First-principles data

* K2WAgBr6 [Fm-3m]: DFT-PBEsol ΔH_f -0.85 eV/atom
* rhombohedral NbTa3TiC5 [R3m]: DFT-PBE DOS near E_F (about ±0.2 eV) 0.308 states/eV per atom
* orthorhombic InSbPAs [Pmm2]: PET-MAD-S 1.6 (machine-learned potential) ΔH_f -0.04 eV/atom
* Sc2BiFeO6 [Cm], +2% biaxial strain in the (001) plane: LAK calculated band-gap energy 1.96 eV
* tetragonal Ni6PtFe [P4/mmm], +3% equibiaxial strain in (001): DFT-PBEsol mean atomic volume 11.4 Å3/atom
* orthorhombic MoSeO6 [Pmn2_1]: DFT-PBE (remark: doubtful: it includes the strain energy of another functional's geometry) ΔH_f -0.96 eV/atom
* Sr2HfSnO6 [I4/m]: MACE-MPA-0 (machine-learned potential) ΔH_f -2.98 eV/atom
* Sc2Si3N4O3 [P-421m]: DFT-PBE ΔH_f -1.90 eV/atom
* hexagonal MoTiN2 [P6_3/mmc], -2% equibiaxial strain in (0001): DFT-r2SCAN DOS near E_F (about ±0.2 eV) 0.557 states/eV per atom
* orthorhombic FeCo [Cmmm]: EAM (force field) mean atomic volume 11.4 Å3/atom [experiment: FeCo (Pm-3m): volume = 11.66 Å³/atom (diffraction)]
* monoclinic Mo3TiN4 [P2/m], biaxially strained by -2.4% in the (100) plane, cell otherwise fixed: DFT-PBEsol DOS near E_F (about ±0.2 eV) 0.393 states/eV per atom, strain energy per atom 34.25 meV per atom, mean in-plane stress σ_∥ (positive = tensile) -24.62 GPa
* rhombohedral CuTi [R-3m]: SevenNet-l3i5 (machine-learned potential) minimum optical phonon frequency ω_min at the Γ point (imaginary modes negative) 108.8 cm-1
* orthorhombic ordered Sn0.125Si0.375Ge0.5 [Amm2]: CHGNet 0.3.0 (machine-learned potential) mean atomic volume 23.8 Å3/atom
* cubic ordered Mg0.75Zn0.25O [Pm-3m], [001], [110] shear strain component = +3.6%: HSE06@PBE calculated band-gap energy 3.98 eV
* Ba2ZrHfO6 [P4/mmm]: DFT-PBEsol calculated band-gap energy 3.35 eV
* Fe2CoNi [P4mm], +3% uniaxial strain along [110]: PET-OMat-S (machine-learned potential) strain energy per atom 7.590 meV per atom, applied uniaxial stress (σ > 0 for tension) 7.265 GPa